DFT results

Rh5Fe4Mg in P4/mmm
functional: GGA-PBEsol
lattice constant a: 2.982 Å
lattice constant c: 15.04 Å
density: 9.463 g/cm³
mean distance to the nearest neighbour: 2.563 Å
shortest distance between two atoms: 2.525 Å

Ga5InP3Sb3 in P1
functional: r2SCAN meta-GGA
lattice constant a: 4.151 Å
lattice constant b: 7.188 Å
lattice constant c: 10.97 Å

SnScBa2O6 in Fm-3m
functional: r2SCAN meta-GGA
lattice constant a: 8.317 Å

AlGaO3 in Cm, Pb-on-Ga substitution (PbGa) (site 2 of 3), 1 in 9
functional: HSE06 hybrid DFT
lattice constant a: 16.11 Å
lattice constant b: 3.100 Å
lattice constant c: 6.151 Å
mean distance from the doped site to its 6 nearest neighbours: 2.290 Å
change in volume per atom: 2.551 %

Bi2O2Te in I4/mmm, Br substituting for Te, 1 in 5
functional: r2SCAN meta-GGA
lattice constant a: 4.000 Å
lattice constant c: 12.72 Å
mean distance from the doped site to its 22 nearest neighbours: 3.755 Å
change in volume per atom: 0.003 %

HfCuTlS3 in Cmcm
functional: r2SCAN meta-GGA
lattice constant a: 3.704 Å
lattice constant b: 14.25 Å
lattice constant c: 9.760 Å
observed: a = 3.694, b = 14.03, c = 9.75 Å (single crystal, single-crystal X-ray diffraction, on the paper's own axes)

BaCu2P4 in Fddd
functional: r2SCAN meta-GGA
lattice constant a: 5.437 Å
lattice constant b: 10.21 Å
lattice constant c: 18.94 Å
density: 4.909 g/cm³
mean distance to the nearest neighbour: 2.366 Å
shortest distance between two atoms: 2.183 Å

GaNiTi4N2 in P-6m2, Cd-on-Ga substitution (CdGa), 1 in 4
functional: r2SCAN meta-GGA
lattice constant a: 2.975 Å
lattice constant c: 13.06 Å
mean distance from the doped site to its 12 nearest neighbours: 2.907 Å
change in volume per atom: 1.399 %

Mo2Sb3 in C2/m
functional: r2SCAN meta-GGA
lattice constant a: 14.53 Å
lattice constant b: 3.414 Å
lattice constant c: 10.45 Å
density: 8.707 g/cm³
mean distance to the nearest neighbour: 2.717 Å
β of the conventional cell: 124.9 °

SnAgLu in P-62m, Au-on-Ag substitution (AuAg), 16.7% Au
functional: r2SCAN meta-GGA
lattice constant a: 7.271 Å
lattice constant c: 4.411 Å
mean distance from the doped site to its 12 nearest neighbours: 3.165 Å
change in volume per atom: -0.238 %

InFe2Hf3 in P4/mmm
functional: r2SCAN meta-GGA
lattice constant a: 3.063 Å
lattice constant c: 11.17 Å
density: 12.08 g/cm³
mean distance to the nearest neighbour: 2.750 Å
shortest distance between two atoms: 2.687 Å

Bi2Si3O9 in P63/m, Er-on-Bi substitution (ErBi), 1 in 4
functional: GGA-PBEsol
lattice constant a: 6.704 Å
lattice constant c: 9.752 Å
mean distance from the doped site to its 3 nearest neighbours: 2.158 Å
change in volume per atom: -1.321 %

SnSrF6 in Fm-3m, Ga-on-Sn substitution (GaSn), 1 in 4
functional: r2SCAN meta-GGA
lattice constant a: 8.720 Å
mean distance from the doped site to its 6 nearest neighbours: 1.891 Å
change in volume per atom: -1.227 %

Ti5C4N in R-3m, P substituting for C (site 2 of 2), 1 in 16
functional: r2SCAN meta-GGA
lattice constant a: 3.071 Å
lattice constant c: 37.65 Å
mean distance from the doped site to its 6 nearest neighbours: 2.298 Å
change in volume per atom: 2.453 %

Cd2Si2PAs3 in C2, Au-on-Cd substitution (AuCd), 1 in 8
functional: r2SCAN meta-GGA
lattice constant a: 12.15 Å
lattice constant b: 5.888 Å
lattice constant c: 5.846 Å
mean distance from the doped site to its 4 nearest neighbours: 2.539 Å
change in volume per atom: -0.845 %

Hf2Ge in I4/mcm, Ba-on-Hf substitution (BaHf), 1 in 16
functional: r2SCAN meta-GGA
lattice constant a: 6.675 Å
lattice constant c: 5.359 Å
mean distance from the doped site to its 15 nearest neighbours: 3.321 Å
change in volume per atom: 3.643 %

SnTiK2O6 in P4mm, Mn-on-Ti substitution (MnTi), 1 in 4
functional: r2SCAN meta-GGA
lattice constant a: 3.708 Å
lattice constant c: 11.19 Å
mean distance from the doped site to its nearest neighbour: 1.579 Å
change in volume per atom: -2.488 %

In3PdSc4, (110) thin film, about 9 Å thick (on the ordered crystal's own axes)
functional: GGA-PBEsol
lattice constant a: 4.648 Å
lattice constant b: 15.28 Å
mean distance to the nearest neighbour: 2.929 Å
height between the outermost atoms: 7.051 Å

SnSb2Te4 in R-3m, I-on-Te substitution (ITe) (3-fold site), 1 in 16
functional: r2SCAN+rVV10
lattice constant a: 4.375 Å
lattice constant c: 41.79 Å
mean distance from the doped site to its 3 nearest neighbours: 3.217 Å
change in volume per atom: 1.228 %

Ta4WSe10, Sb substituting for Ta (site 4 of 4) in a sheet, 1 in 8
functional: r2SCAN meta-GGA
lattice constant a: 3.487 Å
lattice constant b: 15.18 Å
height between the outermost atoms: 3.410 Å
mean distance from the doped site to its 6 nearest neighbours: 2.765 Å
change in area per atom: 2.747 %

Rh2Mo in Pnma
functional: r2SCAN meta-GGA
lattice constant a: 4.752 Å
lattice constant b: 4.339 Å
lattice constant c: 8.263 Å

SnIn2ZnSb4 in I-42m
functional: r2SCAN meta-GGA
lattice constant a: 6.432 Å
lattice constant c: 12.91 Å
density: 5.599 g/cm³
mean distance to the nearest neighbour: 2.726 Å
shortest distance between two atoms: 2.661 Å

Ga2In3Te5 in C2/m
functional: r2SCAN meta-GGA
lattice constant a: 14.25 Å
lattice constant b: 4.309 Å
lattice constant c: 10.60 Å
β of the conventional cell: 119.4 °

ZnCaAsH in Cmc21
functional: r2SCAN meta-GGA
lattice constant a: 4.120 Å
lattice constant b: 7.131 Å
lattice constant c: 9.737 Å
density: 4.211 g/cm³
mean distance to the nearest neighbour: 2.077 Å
mean distance from As to its 3 nearest neighbours: 2.486 Å